Computed values

| Formula | Symmetry | Case | experiment | Theory | Remark | Result |
|---|---|---|---|---|---|---|
| PtSe₈Sn₂Ti | C2/m | - | - | GGA-PBEsol | - | volume 24.4 Å^3/atom |
| Co₂CuGe₂ | Pmma | +1.6% biaxial strain in the (100) plane | - | GGA-PBE | - | cell parameter a 4.960 Å; b 3.937 Å; unit cell dimension c 6.784 Å; volumetric mass density 8.188 g/cm3; average distance from each atom to its closest neighbor 2.434 Å; shortest bond length from Ge to its first coordination sphere 2.405 Å |
| HgOSZn | P3m1 | - | - | GGA-PBEsol | - | density of states within about 0.2 eV of the Fermi energy 0.187 states/eV per atom; average electron speed at the Fermi level 1.951 10⁵ m/s |
| YTOS | I4/mmm | at 4 GPa | - | PET-MAD-S 1.6+D3(BJ) (machine-learned potential) | - | volume 14.3 Å^3/atom |
| NiSi2 | Fm-3m | - | a = 5.406 Å (cubic Fm-3m, diffraction), density = 4.83 g/cm³ (cubic, 298 K) | GGA-PBEsol | - | cell parameter a 5.391 Å; volumetric mass density 4.870 g/cm3; average distance from each atom to its closest neighbor 2.334 Å |
| AuGaSeTe | P6̄m2 | - | - | PBE+D3 | - | density of states within about 0.2 eV of the Fermi energy 0.435 states/eV per atom |
| Na2PbSn | P63/mmc | - | - | r²SCAN | - | heat of formation -0.17 eV/atom |
| Fe2CoPt | P-6m2 | - | - | SevenNet-0 (machine-learned potential) | - | bulk modulus B 265 GPa |
| cuprous oxide | Pn3̄m | - | shear modulus = 10.3 GPa (Cu2O type, 293 K, Hill average from single-crystal elastic constants, ultrasonic pulse), Young's modulus = 30.12 GPa (cuprite), C11 = 121 GPa (cuprite, simple cubic, quoted earlier experiment), C12 = 105 GPa, C44 = 12.1 GPa (pulse-echo), Poisson's ratio = 0.454 (single crystal, ultrasonic) | MACE-MPA-0 (machine-learned potential) | - | Hill-averaged shear modulus GH 8.61 GPa; aggregate Young's modulus Y (VRH) 25.20 GPa; elastic stiffness c11 130.9 GPa; elastic stiffness c12 107.3 GPa; elastic stiffness c44 6.96 GPa; VRH Poisson's ratio 0.464 |
| Mn3Cd3O8 | C2/m | +1.5% uniaxial strain along [010] | - | GGA-PBEsol | - | maximum local spin moment 3.598 μB; E_strain 0.238 meV per atom; tension-positive uniaxial stress 0.300 GPa |
| AlCu₂Sb | Pmn2₁ | +3% uniaxial strain along [001] | - | PET-OMat-S (machine-learned potential) | - | volume 16.9 Å^3/atom |
| Hg5SSe4 | R3m | - | - | GGA-PBEsol | - | volume 28.3 Å^3/atom |
| La₂O₇ScTa | Cmmm | on the lattice of La2LuTaO7 | - | HSE | - | calculated minimum direct energy gap 4.268 eV |
| enargite (AsCu₃S₄) | - | +0.8% biaxial strain in the (001) plane | unstrained AsCu3S4 (Pmn21): band gap = 1.24 eV | PBEsol0 | - | calculated band-gap energy 1.66 eV |
| fcc nickel | - | - | bulk modulus = 180 GPa (fcc, approximate value) | rVV10 | - | bulk modulus B 191 GPa |
| SrCaCu2O4 | P4/mmm | - | - | SevenNet-l3i5 (machine-learned potential) | - | Hill-averaged shear modulus GH 59.84 GPa; aggregate Young's modulus Y (VRH) 152.8 GPa; elastic stiffness c11 250.6 GPa; elastic stiffness c12 135.7 GPa; elastic stiffness c13 35.20 GPa; elastic stiffness c33 169.7 GPa |
| α-FeHO₂ | - | +1.5% uniaxial strain along [100], other dimensions held | unstrained FeHO2 (Pnma): ordered moment = 4.45 μB (powder, for Fe, neutron diffraction) | GGA-PBE | - | directional harmonic mean hole mass ⟨1/mh*⟩⁻¹ 1.492 m_e; maximum local spin moment 3.415 μB; E_strain 1.070 meV per atom; tension-positive uniaxial stress 2.561 GPa |
| K2YAgBr6 | Fm-3m | - | - | GGA-PBEsol | - | volume 33.4 Å^3/atom |
| Al₄N₅Y | I4/m | - | - | PET-OMAD-S (machine-learned potential) | without LO-TO splitting | highest-frequency Γ mode without LO–TO splitting 747 cm^-1 |
| W3Cu2Al4 | C222 | - | - | GGA-PBEsol | - | density of states within about 0.2 eV of the Fermi energy 0.750 states/eV per atom |
| HfIrSi2 | Pmn21 | - | - | revPBE | - | density of states within about 0.2 eV of the Fermi energy 0.392 states/eV per atom |
| AlAs₃GaIn | P3m1 | - | - | r²SCAN | - | calculated minimum direct energy gap 0.623 eV |
| Al₃GaO₈Zn₂ | Cm | - | - | GGA-PBE | doubtful | directional harmonic mean hole mass ⟨1/mh*⟩⁻¹ 1.506 m_e |
| vacancy-ordered double perovskite cesium hafnium chloride | - | - | optical gap = 5.6 eV (powder, photoluminescence excitation maximum of the intrinsic 375 nm emission) | GGA-PBE | - | calculated minimum direct energy gap 4.256 eV |